Computed values

When Li2In2Se3Te (space group C2) (on the lattice of Li2Ga2Se3Te) is calculated with DFT-HSE06, the theoretical smallest direct gap is 2.566 eV. When Y2SrO4 (space group Fd-3m, no. 227) (cell parameters taken from SrIn2O4) is calculated with DD-RSH-CAM, the theoretical smallest direct gap is 7.564 eV. Measurements on unstrained Y2SrO4 (Pnma) find a band gap of 6.1 eV (vacuum-ultraviolet reflectance). We ran HISS on Ga2InSc3N6 (space group P3m1, no. 156) (cell parameters taken from Sc3InAl2N6) and found that its theoretical smallest direct gap is 2.640 eV. When CdPb6Se7 (space group I4/mmm, no. 139) (biaxial ε∥ = +0.5%, (110) plane) is calculated with DFT-PBEsol, the theoretical smallest direct gap is 0.323 eV. We ran r²SCAN50+SOC on Zn4HgSTe4 (space group R3m, no. 160) (+0.5% uniaxial strain parallel to [1-100]) and found that its theoretical smallest direct gap is 2.673 eV, its strain energy is 0.139 meV/atom and its uniaxial stress (+ tensile, − compressive) is 0.324 GPa. We ran evGW@r²SCAN on Zr3N4 (space group Fd-3m, no. 227) and found that its theoretical smallest direct gap is 1.385 eV. When Zr3N4 (cubic (c-Zr3N4), I-43d) is measured, the band gap is 1.6 eV. When WO3 (space group Pbcm, no. 57) (-1.5% uniaxial strain parallel to [100]) is calculated with mTASK, the theoretical smallest direct gap is 2.386 eV. Experimentally, unstrained WO3 (P21/c) has a smallest direct gap of 3.5 eV (direct optical gap, photoelectrochemical). We ran AM05 on MgK2SiS4 (space group I-42m, no. 121) and found that its theoretical smallest direct gap is 3.749 eV.